Computed values

Calculations on ordered In₀.₂₅Ga₀.₇₅P (space group R3m, rhombohedral) with DFT-LDA yield a calculated E_gap of 0.68 eV.

Calculations on TaNbO₅ (space group Pmm2, orthorhombic) with DFT (PBE) yield a V/N of 12.7 Å³/atom.

In the lab, MgTiO3 (R-3) shows a highest zone-centre phonon of 714 cm⁻¹ (powder, 293 K, Raman spectroscopy). With DFT (PBE), we obtain for MgTiO₃ (space group Pm-3m, cubic) (remark: without LO-TO splitting) a highest-frequency Γ mode without LO–TO splitting of 615 cm-1.

Calculations on ordered MoS₀.₂₅Se₀.₂₅Te₁.₅ (space group Pm, monoclinic) (+0.5% strain applied along the [010] axis) with MACE-MPA-0+D3(BJ) (machine-learned potential) yield an energy relative to the unstrained structure of 0.166 meV per atom and a σ_uniaxial (tensile > 0) of 0.456 GPa.

With DFT (PBEsol), we obtain for SrHfSe₃ (space group Pm-3m, cubic) (remark: without LO-TO splitting) a highest-frequency Γ mode without LO–TO splitting of 229 cm-1.

With DFT (PBE), we obtain for La2O2Se (space group P-3m1) (-2% biaxial strain in the (0001) plane) (remark: without LO-TO splitting) a highest-frequency Γ mode without LO–TO splitting of 372 cm-1.

Calculations on TaAlB₄ (space group Pmmm, orthorhombic) with LAK yield a density of states within about 0.2 eV of the Fermi energy of 0.165 states/eV per atom.

With DFT (PBEsol), we obtain for CrNb3S6 (space group P6322) (+1.5% biaxial strain in the (10-10) plane) a spin polarisation of the electronic states near the Fermi level of 59.48 %, a largest local spin magnetic moment μ_spin of 2.541 μB and a mean in-plane stress (negative in compression) of 2.881 GPa.

With HSE06@PBE, we obtain for CdMg₅Te₆ (space group C2, monoclinic) (+1% strain applied along the [010] axis) a calculated E_g (direct) of 1.803 eV.

Calculations on ordered SnSe₀.₅Te₀.₅ (space group P4/mmm, tetragonal) (at p = 1.5 GPa) with PET-OMat-S (machine-learned potential) yield a bulk modulus B of 51 GPa.

Calculations on Mg2GeO2Se2 (space group Cm) with DFT (PBEsol) yield a V/N of 20.0 Å³/atom.

With DFT (PBE), we obtain for ordered Si₀.₅Ge₀.₂₅Sn₀.₂₅ (space group P3m1, trigonal) (remark: without LO-TO splitting) a highest-frequency Γ mode without LO–TO splitting of 440 cm-1.

Calculations on Cu₂Cr₆B₄O₁₇ (space group Cm, monoclinic) with PBE+U yield a largest local spin magnetic moment μ_spin of 2.930 μB.

Calculations on AgAu₃Cu₂Sn₂ (space group Pm, monoclinic) with PET-MAD-S 1.6 (machine-learned potential) yield a G_H of 15.82 GPa, a Hill-averaged Young's modulus of 44.91 GPa, a VRH Poisson's ratio of 0.420, a longitudinal sound velocity v_l (polycrystalline) of 3.062 km/s, a transverse sound velocity v_t of the polycrystalline aggregate of 1.139 km/s and a Debye temperature from elastic constants of 146.6 K.

Calculations on MgZnNBr (space group R3m, rhombohedral) (at p = 1.5 GPa) with r²SCAN+rVV10 yield a V/N of 14.6 Å³/atom.

With BLYP, we obtain for a sheet of Sb2Te3 (remark: without LO-TO splitting) a highest-frequency Γ mode without LO–TO splitting of 155 cm-1.